Compound & Symmetry & Case & experiment & Theory & Remark & Result \\
\hline
Cd4Se3Te & R3m & (11-20) surface, 6.6 Å film & - & HSE06 & - & avg. NN distance r$_{NN}$ 2.630 Å; separation of the film's two opposite outermost atomic planes 5.082 Å; shortest interatomic distance d$_{min}$ 2.584 Å \\
delafossite CuInO2 & R-3m & Br substituting for O, 1 in 14 & - & r2SCAN & - & ΔE$_{sub}$ 4.01 eV \\
MgAgSn & I4/mmm & - & - & HISS & - & N(E) within ~0.4 eV of E$_F$ 0.310 states/eV per atom \\
Mg4SSe3 & Pmn21 & P substituting for S, 1 in 4 & - & HISS & - & theoretical widest DOS gap near the Fermi level E$_F$ 2.000 eV; theoretical E$_{gap}$ (HOMO-LUMO) 1.940 eV; net magnetic moment of the simulation cell (spin only) 1 Bohr magnetons; largest local spin magnetic moment μ$_{spin}$ 0.493 Bohr magnetons \\
Ga5Al2P3As4 & P1 & Ge substituting for Al (next to 4 As), 1 in 4 & - & HSE06 & doubtful: it includes the strain energy of another functional's geometry & ΔE$_{sub}$ 2.22 eV \\
Nb4CuGaC2 & P-6m2 & (11-20) surface, 4.7 Å film & - & HSE12s & - & work function 3.77 eV \\
CaPd$_3$Ti$_4$O$_{12}$ & Im$\bar{3}$ & - & - & r2SCAN-L & - & theoretical widest DOS gap near the Fermi level E$_F$ 0.623 eV; theoretical E$_{gap}$ (HOMO-LUMO) 0.623 eV \\
TaTi$_2$O$_6$ & P4$_2$/mnm & (001) surface plane, 4.5 Å film & - & PBEsol & - & γ$_{surf}$ 1.63 J m-2 \\
MoCo8 & I4/mmm & - & - & r2SCAN & doubtful & cell volume per atom 11.3 Å³/atom \\
rhombohedral MoS$_2$ & - & point defect As$_{\mathrm{S}}$ (site 1 of 2), 12.5% As & - & r2SCAN+D3(BJ) & - & theoretical widest DOS gap near the Fermi level E$_F$ 0.526 eV; theoretical E$_{gap}$ (HOMO-LUMO) 0.000 eV \\
GdCuOSe & P4/nmm & (100) surface, 7.8 Å film & - & HISS & - & CBM depth below vacuum 2.17 eV \\
SnGe$_3$O$_8$ & P2/m & neutral point defect Vac$_{\mathrm{Ge}}$ (site 1 of 2), 48-atom cell & - & PBEsol & doubtful: the moment doesn't fit the electron count, so bands are partly filled on this k-mesh & net magnetic moment of the simulation cell (spin only) 3.705 Bohr magnetons; largest local spin magnetic moment μ$_{spin}$ 0.470 Bohr magnetons \\
CoNiCu4 & Cm & (010) surface, 6.1 Å film & - & HSE06 & - & net magnetic moment μ 0.47 μ_B/atom \\
Fe$_3$Co$_4$Ge$_2$ & P$\bar{3}$m1 & - & - & PBEsol & without LO-TO splitting & highest phonon wavenumber at q = 0 (without LO–TO splitting) 277 cm^-1 \\
Sc$_8$ZrN$_6$ & R$\bar{3}$ & - & - & HSE12s & - & N(E) within ~0.4 eV of E$_F$ 0.305 states/eV per atom \\
Sc2SbTe & R-3m & (11-20) surface, 4.1 Å film & - & PBEsol & - & work function 3.69 eV \\
orthorhombic perovskite SrZrO$_3$ & Pnma & - & volume = 13.79 Å³/atom (diffraction) & PET-MAD-S 1.6 (machine-learned potential) & - & cell volume per atom 13.9 Å³/atom \\
Ni3Ge & I4/mmm & (100) surface, 9.0 Å film & - & rev-vdW-DF2 & - & N(E) within ~0.2 eV of E$_F$ 0.942 states/eV per atom \\
PbZn2CdSSe3 & Pmm2 & - & - & PBEsol & - & hole effective mass (harmonic mean over directions) 0.662 m_e; ω$_{max}$(Γ) of the simulation cell 274.1 cm^-1 \\
beta-InSe & - & point defect Fe$_{\mathrm{In}}$, 1 in 16 & - & r2SCAN+D3(BJ) & - & net magnetic moment of the simulation cell (spin only) 5 Bohr magnetons; largest local spin magnetic moment μ$_{spin}$ 3.658 Bohr magnetons \\
BaMgPt$_2$Al & I$\bar{4}$m2 & (100) surface plane, 6.4 Å film & - & r2SCAN & - & avg. NN distance r$_{NN}$ 2.695 Å; separation of the film's two opposite outermost atomic planes 4.384 Å; shortest interatomic distance d$_{min}$ 2.515 Å \\
LiMgBN$_2$ & I$\bar{4}$m2 & - & - & revTPSS & - & theoretical minimum vertical band gap 3.706 eV \\
TaNbWRu & F$\bar{4}$3m & (110) surface plane, 4.5 Å film & - & HSE06 & - & work function 4.44 eV \\
UCu$_2$As$_2$ & P$\bar{3}$m1 & point defect Au$_{\mathrm{Cu}}$, 1 in 12 & - & PBEsol+D3(BJ) & - & N(E) within ~0.4 eV of E$_F$ 1.043 states/eV per atom; spin polarization near the Fermi level 91.32 %; net magnetic moment of the simulation cell (spin only) 12 Bohr magnetons; largest local spin magnetic moment μ$_{spin}$ 1.831 Bohr magnetons \\